With DFT (PBEsol), we obtain for Pb6SSe2Te3 in C2/m, #12 (+1.2% biaxial strain parallel to (001)) a unit cell dimension a of 7.734 Å, a cell parameter along the b axis of 13.39 Å, a c-axis length of 7.557 Å, a mass density of 8.196 g/cm^3, an avg. NN distance r_NN of 3.065 Å and a shortest Se–X distance (X in the first shell) of 3.070 Å.
Calculations on Cu6SeS5 in P3m1, #156 (at a pressure of 4.5 GPa) with DFT (PBE) yield a unit cell dimension a of 3.767 Å, a c-axis length of 16.41 Å, a mass density of 5.109 g/cm^3, an avg. NN distance r_NN of 2.212 Å, a shortest Cu–X distance (X in the first shell) of 2.186 Å and a longest Cu–X distance (X = first-shell neighbor) of 2.352 Å.
Calculations on VNiAg in Imm2 with DFT (PBEsol) yield a unit cell dimension a of 2.660 Å, a cell parameter along the b axis of 3.613 Å, a c-axis length of 8.211 Å, a mass density of 9.153 g/cm^3 and an avg. NN distance r_NN of 2.553 Å.
With DFT-LDA, we obtain for HfWO4 in P21/c, #14 (ε_[010] = +0.5%, uniaxial) a unit cell dimension a of 5.645 Å, a cell parameter along the b axis of 4.830 Å, a c-axis length of 5.682 Å, a mass density of 10.19 g/cm^3, an avg. NN distance r_NN of 1.997 Å and a shortest Hf–X distance (X in the first shell) of 2.035 Å.
Calculations on HgZnS2 in P63mc, #186 (ε_[11-20] = +0.8%, uniaxial) with r2SCAN meta-GGA yield a unit cell dimension a of 3.965 Å, a c-axis length of 13.24 Å, a mass density of 6.045 g/cm^3, an avg. NN distance r_NN of 2.389 Å, a shortest Zn–X distance (X in the first shell) of 2.320 Å and a longest Zn–X distance (X = first-shell neighbor) of 2.403 Å.
With DFT (PBEsol), we obtain for Zr2PtNi in Amm2, #38 (-0.75% biaxial strain parallel to (001)) a unit cell dimension a of 4.105 Å, a cell parameter along the b axis of 3.345 Å, a c-axis length of 10.15 Å, a mass density of 10.39 g/cm^3, an avg. NN distance r_NN of 2.697 Å and a shortest Ni–X distance (X in the first shell) of 2.692 Å.
Calculations on HfGe4SiN8 in C2/m, #12 (ε_[001] = -2.25%, uniaxial) with DFT (PBEsol) yield a unit cell dimension a of 10.23 Å, a cell parameter along the b axis of 5.877 Å, a c-axis length of 5.777 Å, a mass density of 7.068 g/cm^3, an avg. NN distance r_NN of 1.921 Å and a shortest N–X distance (X in the first shell) of 1.853 Å.
With DFT (PBE), we obtain for BaYAs in I4/mmm, #139 (-2% biaxial strain parallel to (110)) a unit cell dimension a of 4.437 Å, a c-axis length of 17.23 Å, a mass density of 5.900 g/cm^3, an avg. NN distance r_NN of 2.915 Å, a shortest As–X distance (X in the first shell) of 2.828 Å and a longest As–X distance (X = first-shell neighbor) of 3.422 Å.
Calculations on CuSe in P4/nmm, #129 with PBE+D3(BJ) yield a unit cell dimension a of 3.709 Å, a c-axis length of 5.237 Å, a mass density of 6.570 g/cm^3, an avg. NN distance r_NN of 2.425 Å, a shortest Se–X distance (X in the first shell) of 2.425 Å and a longest Se–X distance (X = first-shell neighbor) of 2.425 Å. In the lab, CuSe (klockmannite, P63/mmc) shows a density of 5.99 g/cm³ (natural mineral).
Calculations on HfZrCN in P2/m, #10 with DFT (PBEsol) yield a unit cell dimension a of 5.619 Å, a cell parameter along the b axis of 3.241 Å, a c-axis length of 5.620 Å, a mass density of 10.18 g/cm^3, an avg. NN distance r_NN of 2.289 Å and a β (conventional cell) of 109.5 degrees.
Calculations on MnFeCo in I4mm, #107 with DFT (PBEsol) (remark: doubtful) yield a unit cell dimension a of 2.424 Å, a c-axis length of 10.42 Å, a mass density of 9.212 g/cm^3, an avg. NN distance r_NN of 2.423 Å, a shortest Co–X distance (X in the first shell) of 2.423 Å and a longest Co–X distance (X = first-shell neighbor) of 2.455 Å.
With PBE+D3(BJ), we obtain for Nb2O3Se in P3m1, #156 (-1.5% biaxial strain parallel to (0001)) a unit cell dimension a of 3.019 Å, a c-axis length of 10.50 Å, a mass density of 6.267 g/cm^3, an avg. NN distance r_NN of 2.159 Å, a shortest O–X distance (X in the first shell) of 2.043 Å and a longest O–X distance (X = first-shell neighbor) of 2.349 Å.
Calculations on Zr3TiN4 in Pmmm, #47 (+1.6% biaxial strain parallel to (010)) with DFT (PBE) yield a unit cell dimension a of 3.249 Å, a cell parameter along the b axis of 4.495 Å, a c-axis length of 6.497 Å, a mass density of 6.609 g/cm^3, an avg. NN distance r_NN of 2.247 Å and a shortest Zr–X distance (X in the first shell) of 2.247 Å.
Calculations on zincospiroffite (Zn2Te3O8) (+1% biaxial strain parallel to (001)) with DFT (PBEsol) yield a unit cell dimension a of 12.70 Å, a cell parameter along the b axis of 5.260 Å, a c-axis length of 11.60 Å, a mass density of 5.576 g/cm^3, an avg. NN distance r_NN of 1.940 Å and a shortest Zn–X distance (X in the first shell) of 2.013 Å. When Zn2Te3O8 (C2/c) is measured, a = 12.681, b = 5.2, c = 11.786 Å (single crystal, single-crystal X-ray diffraction, on the paper's own axes).
Calculations on Li2P3 in C2/m, #12 (at a pressure of 3 GPa) with PBE+D3(BJ) yield a unit cell dimension a of 5.724 Å, a cell parameter along the b axis of 14.97 Å, a c-axis length of 4.285 Å, a mass density of 2.106 g/cm^3, an avg. NN distance r_NN of 2.228 Å and a shortest Li–X distance (X in the first shell) of 2.279 Å.
Calculations on MgZnO2 in Pm, #6 with DFT (PBE) yield a unit cell dimension a of 5.232 Å, a cell parameter along the b axis of 3.302 Å, a c-axis length of 11.37 Å, a mass density of 4.114 g/cm^3, an avg. NN distance r_NN of 1.991 Å and a β (conventional cell) of 90.00 degrees.
With DFT (PBEsol), we obtain for Ti4CN in I-4m2 (-1% biaxial strain in the (001) plane) a unit cell dimension a of 4.116 Å, a c-axis length of 8.850 Å, a mass density of 4.817 g/cm^3, an avg. NN distance r_NN of 2.058 Å, a shortest Ti–X distance (X in the first shell) of 2.053 Å and a longest Ti–X distance (X = first-shell neighbor) of 2.074 Å.
With DFT (PBEsol), we obtain for Fe3TlTe3 in P63/m, #176 (ε_[0001] = +1%, uniaxial) a unit cell dimension a of 9.159 Å, a c-axis length of 4.188 Å, a mass density of 8.239 g/cm^3, an avg. NN distance r_NN of 2.666 Å, a shortest Tl–X distance (X in the first shell) of 3.391 Å and a longest Tl–X distance (X = first-shell neighbor) of 3.464 Å. In experiments on unstrained Fe3TlTe3 (P63/m), a = 9.35, c = 4.223 Å (diffraction).
With DFT (PBEsol), we obtain for Ta2O5 in Pmmn (-0.5% biaxial strain in the (100) plane) a unit cell dimension a of 3.859 Å, a cell parameter along the b axis of 12.95 Å, a c-axis length of 3.847 Å, a mass density of 7.632 g/cm^3, an avg. NN distance r_NN of 1.931 Å and a shortest O–X distance (X in the first shell) of 1.900 Å. Experiment gives unstrained Ta2O5 (α, tetragonal) a density of 8.37 g/cm³.
Calculations on MoSi in P213, #198 with r2SCAN meta-GGA yield a unit cell dimension a of 4.860 Å, a mass density of 7.175 g/cm^3 and an avg. NN distance r_NN of 2.430 Å.
Calculations on SiGe in P3m1 (+0.5% uniaxial strain along [1-100]) with DFT-LDA yield a unit cell dimension a of 3.889 Å, a c-axis length of 19.20 Å, a mass density of 4.002 g/cm^3, an avg. NN distance r_NN of 2.375 Å, a shortest Ge–X distance (X in the first shell) of 2.378 Å and a longest Ge–X distance (X = first-shell neighbor) of 2.445 Å.
Calculations on SiSe2 in Ibam with PBE+D3(BJ) yield a unit cell dimension a of 5.867 Å, a cell parameter along the b axis of 9.458 Å, a c-axis length of 5.843 Å, a mass density of 3.811 g/cm^3 and an avg. NN distance r_NN of 2.297 Å. In experiments on it, a = 5.76, b = 6.03, c = 9.76 Å (diffraction, on the paper's own axes) and the density is 3.65 g/cm³.
With DFT (PBE), we obtain for TbYVC2 in Pnma, #62 a unit cell dimension a of 6.556 Å, a cell parameter along the b axis of 5.111 Å and a c-axis length of 9.968 Å.
Calculations on TaVO5 in P21/m (+1.2% biaxial strain in the (001) plane) with DFT (PBEsol) yield a unit cell dimension a of 3.959 Å, a cell parameter along the b axis of 3.768 Å, a c-axis length of 12.26 Å, a mass density of 5.662 g/cm^3, an avg. NN distance r_NN of 1.794 Å and a shortest V–X distance (X in the first shell) of 1.587 Å.